Simulation summary

- Zr2V3Ir (No. 166): r2SCAN+rVV10 volume 16.4 Å³/atom
- LaTeF (No. 129): r2SCAN elastic constant C13 55.25 GPa, elastic constant C33 87.21 GPa, elastic constant C44 42.01 GPa, Poisson's ratio (Hill average) 0.288, longitudinal speed of sound in a polycrystal 4.211 km/s, transverse speed of sound in a polycrystal 2.298 km/s
- HfZrZnIn (No. 139), at a pressure of 15 GPa: r2SCAN+D3(BJ)-ATM density of states within about 0.2 eV of the Fermi level 0.697 states/eV per atom
- Sr2PdPtSn6 (No. 38): rMS-RPBEl volume 26.4 Å³/atom
- CdZnSSe (P3m1): HSE06 computed band gap 2.23 eV; vs experiment: Cd0.5Zn0.5S0.5Se0.5 (wurtzite, P63mc): band gap = 2.43 eV (film, 300 K, optical transmission)
- Ba2N2H (No. 15): LDA density of states within about 0.2 eV of the Fermi level 0.431 states/eV per atom
- BaCd3Te4 (No. 65): r2SCAN formation energy -0.75 eV/atom
- VAu5 (No. 10), +0.75% (001) biaxial strain: HSE06 net magnetic moment 0.00 μB/atom
- Hf2PSe2 (R-3m): HISS+SOC computed band gap 0.00 eV
- Li2S (Pnma), -0.5% biaxial strain in the (100) plane: PBEsol (remark: without LO-TO splitting) highest zone-center phonon frequency 478 cm-1; vs experiment: unstrained Li2S (Fm-3m): highest zone-centre phonon = 373 cm⁻¹ (powder, Raman spectroscopy)
- spinel MgV2O4 (No. 227), +3% (001) biaxial strain, out-of-plane dimension fixed: PBEsol+SOC (remark: not the ground state) computed band gap 0.00 eV
- Ti2Mo2C3 (No. 12), +2.25% (001) biaxial strain: PBEsol (remark: without LO-TO splitting) highest zone-center phonon frequency 725 cm-1
- Cu7Si (No. 225): vdW-DF (remark: doubtful: the k-mesh, or the interpolation on it, may be too coarse) density of states within about 0.2 eV of the Fermi level 0.263 states/eV per atom
- CsAgAlF6 (C2): r2SCAN density of states within about 0.2 eV of the Fermi level 0.620 states/eV per atom
- WV2 (No. 227): r2SCAN+rVV10 computed band gap 0.00 eV
- Cu3Ni (No. 194), lattice fixed to that of Cu3Al: HSE06 density of states within about 0.2 eV of the Fermi level 0.300 states/eV per atom
- Hf3Cu2 (No. 139), at a pressure of 4 GPa: PBEsol density of states within about 0.2 eV of the Fermi level 0.718 states/eV per atom
- Ni3Ag2Bi (No. 187): HISS density of states within about 0.2 eV of the Fermi level 0.414 states/eV per atom
- KRbI2BrCl (P1): PET-MAD-S 1.6 (machine-learned potential) bulk modulus 11 GPa
- ordered In0.5Ga0.5 (No. 123): PET-OMat-S (machine-learned potential) (remark: doubtful: it relaxed to a cell whose proportions differ from the given one's by over 8%) volume 23.1 Å³/atom
- NaInP2Se3S3 (No. 1): PET-OMat-S+D3(BJ) (machine-learned potential) formation energy -0.52 eV/atom
- TaGeSi (No. 43), lattice fixed to that of MoGeSi: r2SCAN+rVV10 computed band gap 0.00 eV; vs experiment: unstrained TaGeSi (phase not stated): band gap = 0 eV (metallic, no gap)
- V4Cr (I4/m): r2SCAN bulk modulus 207 GPa
- Zr2ZnN (No. 12): HSE06 volume 16.1 Å³/atom
- Ta2IrCo3 (R-3m): r2SCAN net magnetic moment 0.77 μB/atom
- Rh5Sb3 (No. 65): PET-OMat-S (machine-learned potential) shear modulus (Hill average) 27.09 GPa, Young's modulus (Hill average) 76.83 GPa, Poisson's ratio (Hill average) 0.418, longitudinal speed of sound in a polycrystal 4.197 km/s, transverse speed of sound in a polycrystal 1.575 km/s, elastic Debye temperature 208.1 K
- Hg3STe2 (C2): PET-MAD-S 1.6 (machine-learned potential) highest zone-centre vibration of the computed cell 321.8 cm⁻¹
- In3Ga2AsBi4 (No. 160), lattice fixed to that of In3Ga2AsSb4: HISS computed band gap 0.00 eV
- InAl3As3N (No. 6): r2SCAN formation energy -0.49 eV/atom
- CaPt2Zn3 (No. 191): PBEsol volume 17.0 Å³/atom
- AlBN2 (No. 31): r2SCAN longest distance from N to its first shell of neighbours 1.872 Å
- Ta2Au (P4/nmm): EAM (force field) (remark: doubtful: it relaxed to a cell whose proportions differ from the given one's by over 8%) lowest optical phonon at the zone centre (negative if imaginary) 61.97 cm⁻¹